First-principles data

At the SevenNet-0 (machine-learned potential) level, WC-type NbN (P-6m2) (+2.25% biaxial strain in the (0001) plane) shows a volume per atom of 11.5 Å^3/atom. As measured, unstrained NbN (P-6m2) has a volume of 10.44 Å³/atom (diffraction).

At the PET-OMat-S (machine-learned potential) level, PdMnSb (palladium manganese antimonide) (F-43m) (on the lattice of NiMnSb) shows a wavenumber of the lowest-lying optical phonon at the Brillouin zone centre (negative if imaginary) of 206.6 cm⁻¹.

According to DFT (LDA), In2GaSb3 (indium gallium antimonide) (Imm2) has a volume per atom of 31.7 Å^3/atom.

According to LAK, Ba2FeTaO6 (barium iron tantalum oxide) (P4/mmm) (remark: not the ground state; doubtful: it includes the strain energy of another functional's geometry) has a formation enthalpy of -2.98 eV per atom.